## rhombohedral Ba₂BiSbO₆, -1% biaxial strain in the (0001) plane
QSGW results
calculated bandgap: 3.8 eV

## HfGeO₄ (hafnium germanate) (#12), on the lattice of TiGeO4
G0W0+BSE results
exciton binding energy (lowest direct state): 0.676 eV
reflectance R at λ = 589 nm: 10.64 %
589 nm refractive index: 1.968

## Cu3Au-type PdCu₃, -2% uniaxial strain along [001]
EAM (force field) results
mean atomic volume: 13 A^3/atom
observed: unstrained PdCu3 (Pm-3m): volume 12.56 Å³/atom (diffraction)

## ZrTi₂C₃ (#71)
PET-OMAD-S (machine-learned potential) results
enthalpy of formation: -0.9 eV atom⁻¹

## 1T-vanadium disulfide, at 1.5 GPa
r2SCAN+D3(BJ) results
mean atomic volume: 16 A^3/atom

## In7GaSb5As3 (P3m1)
PET-OMat-S+D3(BJ) (machine-learned potential) results
lowest q = 0 optical phonon frequency ν_opt (minus sign if imaginary): 14.21 cm^-1

## CaF₂ (calcium fluoride) (#225)
DD-r2SCANH results
calculated direct gap Eg,dir: 12.97 eV
observed: smallest direct gap 11.7 eV (fluorite, single crystal, Γ15-Γ1 interband transition, above exciton peak, reflection spectra)

## Cd₄Te₃Se (#215), +1.6% biaxial strain in the (001) plane
r2SCAN results
ρ: 5.580 g/cc
average nearest-neighbor distance: 2.755 Å
minimum distance from Se to its nearest neighbors: 2.705 Å
distance from Se to its farthest first-shell neighbor: 2.705 Å
out-of-plane strain ε⊥ for the (001) orientation: -2.236 %